compound, symmetry, case, theory, remark, result, lab value
cobalt gallium germanide (CoGaGe), No. 62, "(212) face, no spin", r²SCAN, -, electron work function 4.59 eV, -
Rb2Au5In3, Ibam, -, r²SCAN, -, density ρ 9.52 g/cc; energy relative to the most stable decomposition products 47 meV atom⁻¹; cohesion energy 2.89 eV atom⁻¹; density of states at the Fermi level 0.32 per eV per atom, -
CaCoIn₅ intermetallic, No. 123, -, derived from PBEsol and from the RPA on formation and cohesion (on r2SCAN's orbitals), -, ΔE_f(RPA) − ΔE_f(DFT) 0.039 eV atom⁻¹, -
barium manganese fluoride (BaMnF₅), No. 19, -, derived from the RPA on the spins' coupling (on r2SCAN+U's orbitals), too small to rank the orders, absolute total-energy difference between ferromagnetic order and the most favorable alternative spin ordering in the random-phase approximation 0.6 meV per magnetic atom, -
lutetium osmium gallium antimonide (Lu₃Os₃Ga₈Sb), No. 221, -, r2SCAN0, -, cell volume per atom 17.1 A^3/atom, -
titanium vanadium gallium nitride (TiVGaN), No. 164, -, r²SCAN, -, B_0 182 GPa, -
dolomite (calcium magnesium dicarbonate), -, -, r2SCAN+rVV10, -, enthalpy of formation -2.37 eV atom⁻¹, "formation enthalpy = -2330 kJ/mol (298.15 K, Holland-Powell assessment of calorimetry and phase equilibria)"
copper tungsten oxide (Cu₂WO₅), No. 12, (101̄) face, r²SCAN, -, E_vac − E_VBM 6.75 eV, -
Al₂MgN₄Si, No. 31, (110) face, r2SCAN+rVV10, -, E_surf 2.33 J m⁻², -
C₂N₂S₃, No. 62, -, r2SCAN+rVV10, -, net magnetic moment μ 0.00 μB per atom, -
calcium magnesium fluoride (CaMgF₄), No. 36, -, AFQMC on cohesion (with the RPA's size correction), -, E_coh (AFQMC) 5.113 eV atom⁻¹; correlation share of E_coh 22 %, -
3C-aluminium nitride, -, -, the RPA on formation and cohesion (on r2SCAN's orbitals), -, atomisation energy per atom within the random phase approximation (RPA) 5.59 eV atom⁻¹; formation energy E_f at the RPA level -1.591 eV atom⁻¹, "AlN (P63mc): cohesive energy = 5.76 eV per atom (heats of formation); AlN (wurtzite, P63mc): formation enthalpy = -318.4 kJ/mol (300 K)"
1T-Li₂MnO₂, -, -, r2SCAN+U, -, rigidity modulus 64 GPa; Young modulus 163 GPa, -
magnesium nickel oxide (MgNi₄O₈), No. 166, (011̄2) face, r2SCAN+U, may be polar, E_surf 1.18 J m⁻², -
Bi, Im-3m, -, r²SCAN, -, net magnetic moment μ 0.00 μB per atom, -
Y3Cu2, Cmmm, -, r²SCAN, -, cell volume per atom 24.2 A^3/atom, -
barium copper vanadium oxide (BaCu₂V₂O₈), No. 122, -, r2SCAN+U, -, calculated band gap 2.15 eV, -
hexagonal Laves phase zirconium dialuminide, -, -, r²SCAN, -, enthalpy of formation -0.61 eV atom⁻¹, formation enthalpy = -162 kJ/mol (Knudsen effusion)
In3AlP4, P-43m, -, "a photovoltaic cell's simulation (drift-diffusion, with HSE06's gap and AMSET on r2SCAN's bands)", -, monochromatic cell efficiency η at 638 nm 0.00 %, -
kurnakovite (MgB₃O₃(OH)₅·5H₂O), -, -, r2SCAN+rVV10, -, cell volume per atom 7.5 A^3/atom, -
Re₂Co₃Al intermetallic, No. 65, no spin, r²SCAN, -, cell volume per atom 12.2 A^3/atom, -
vanadyl selenite, No. 14, -, r2SCAN+DMFT on the frontier bands at 600 K, -, "instantaneous m_loc along one axis (DMFT, frontier bands) 1 μ_B", -
Ba4Fe4O11, P1, -, r2SCAN+U, -, net magnetic moment μ 0.14 μB per atom, -
strontium iridium oxide (SrIrO₄), No. 15, -, HSE06, -, calculated band gap 1.92 eV, -
Sc₂Ir intermetallic, No. 227, -, r²SCAN, -, density ρ 8.12 g/cc; energy relative to the most stable decomposition products 50 meV atom⁻¹; cohesion energy 5.85 eV atom⁻¹; density of states at the Fermi level 1.07 per eV per atom, -
ZnBeO2, I-42d, -, derived from AFQMC on cohesion (with the RPA's size correction), -, correlation part of the cohesive energy 1.51 eV atom⁻¹, -
tetragonal scheelite bismuth vanadium tetraoxide, -, -, r²SCAN, -, B_0 138 GPa, BiVO4 (C2/c): bulk modulus = 150 GPa
Mg₂Pd₅ intermetallic, No. 12, -, r²SCAN, -, cell volume per atom 15.4 A^3/atom, -
lanthanum zirconium oxide, No. 36, -, HSE06, -, calculated band gap 5.34 eV, -
zinc titanium nitride, No. 33, -, HSE06, -, calculated band gap 3.54 eV, -
Y2FeAl3, R-3m, -, r²SCAN, not an altermagnet, current spin polarization P (maximized over direction) 0.00 %; maximum altermagnetic spin splitting 0.00 eV; mean altermagnetic band splitting 0.000 eV, -
B₂Na₂O₆Sn, No. 148, -, r²SCAN, -, B_0 94 GPa, -